Ni3Pt3Fe2 in #65, +1.5% uniaxial deformation along [010] by DFT (PBE) => maximum first-shell Pt–neighbour separation r_max 2.700 angstrom, ⟨ε⊥⟩ -0.526 %
BiTi3 in #194 by r2SCAN meta-GGA => unit cell dimension a 5.951 angstrom, lattice constant c 4.831 angstrom, volumetric mass density 7.905 g/cm³, average nearest-neighbor distance ⟨dNN⟩ 2.878 angstrom
AlGa5As3Sb3 in #146 by DFT (PBEsol) => electronic DOS in a window of about ±0.4 eV centered on the Fermi energy 0.050 states/eV per atom
LiPdGaCl6 in P-31c by r2SCAN meta-GGA => unit cell dimension a 6.133 angstrom, lattice constant c 11.08 angstrom, volumetric mass density 3.643 g/cm³, average nearest-neighbor distance ⟨dNN⟩ 2.408 angstrom
ordered Cs0.5Rb0.5Au in #225 by r²SCAN+rVV10 => compression modulus 17 GPa
VW2TiSi4 in #25 by DFT (PBE) => volumetric mass density 8.242 g/cm³, average nearest-neighbor distance ⟨dNN⟩ 2.556 angstrom, unit cell dimension a 2.954 angstrom, unit-cell parameter b 7.725 angstrom, lattice constant c 5.111 angstrom, mean distance d_avg of the 12 nearest atoms from the V site 2.754 angstrom
LuLaS3 in #12 by r²SCAN+D3(BJ) (remark: doubtful: it includes the strain energy of another functional's geometry) => formation energy from the elements -2.37 eV atom⁻¹
rock-salt MgS in Fm-3m by GW (G₀W₀@PBE) => computed VBM–CBM gap 4.28 eV
Ni8GeSi3 in Imm2, at 8 GPa by r²SCAN+rVV10 => cell volume per atom 10.4 Å^3/atom
Rb2PbSeSO6 in R-3m by HSE06 hybrid DFT => computed VBM–CBM gap 4.53 eV
Ga2NP in #160 by DFT (PBE) => electronic DOS in a window of about ±0.2 eV centered on the Fermi energy 0.079 states/eV per atom
Sn2SiGe3 in #156, (0001) biaxial strain, ε = -0.75% by vdW-DF => computed VBM–CBM gap 0.00 eV
AlGa5P6 in #21, +2.4% biaxial strain parallel to (001), zero out-of-plane strain by DFT (PBEsol) => harmonic mean of the directional hole effective masses 0.220 mₑ, strain energy 13.36 meV per atom, mean biaxial stress (tension positive) 4.196 GPa
PbCl2, 2D form, lattice fixed to that of PbBr2 by HSE06@PBE => computed smallest direct gap 4.738 eV
NbS2 in P-3m1 by vdW-DF-C09 (remark: without LO-TO splitting) => highest-frequency Γ mode without LO–TO splitting 402 1/cm; vs measured: NbS2 (3-layer polytype, R3m): highest zone-centre phonon = 450 cm⁻¹ (Raman spectroscopy)
monoclinic HfO2, 5 GPa by DFT (PBEsol) => cell volume per atom 11.1 Å^3/atom; vs measured: HfO2 (P21/c) at ambient pressure: volume = 11.53 Å³/atom (diffraction)